First-principles data

Calculations on MnCoPd3Cu3 (space group P-4m2) with PBEsol yield a magnetic moment per atom of 0.8 μ_B/atom.
With PBE0@PBE, we obtain for alpha-quartz SiO2 a calculated band gap of 8.4 eV. Measurements on SiO2 (P3121) find a band gap of 8.9 eV (hexagonal, direct).
With PBE, we obtain for Sc2Ga2SiO8 (space group C2/m) an electron band mass of 0.46 m_0.
With PET-OMat-S (machine-learned potential), we obtain for CuPt-ordered Ga2PAs a lowest Γ-point phonon frequency excluding acoustic modes (imaginary reported as negative) of 64.83 cm^-1.
Calculations on LaGaO3 (space group Pm-3m) (at 2 GPa) with PW91 yield a calculated lowest direct band-gap energy E_dir of 3.696 eV. As measured, LaGaO3 (Pnma) at ambient pressure has a band gap of 4.4 eV.
With PBE, we obtain for a nanosheet of HfSnSe2S2 (uniaxially strained in-plane by +1.6%, normal to a shortest lattice vector, remaining dimensions unchanged) a mean nearest-neighbour distance of 2.583 angstrom, a distance between the outermost atomic planes of 3.067 angstrom, a shortest Hf–neighbor distance in the first coordination shell of 2.484 angstrom and a largest Hf–ligand distance in the first coordination shell of 2.789 angstrom.
Calculations on Pb2SnTiO6 (space group R3m) with HSE06 (remark: doubtful: the step to a band edge, which was taken from another method's bands, may not hold here) yield a calculated band gap of 4.1 eV.
Calculations on SnGe (space group P6_3mc) with GFN1-xTB (tight binding) yield a relative energy vs. the P2 polymorph of 155.6 meV/atom.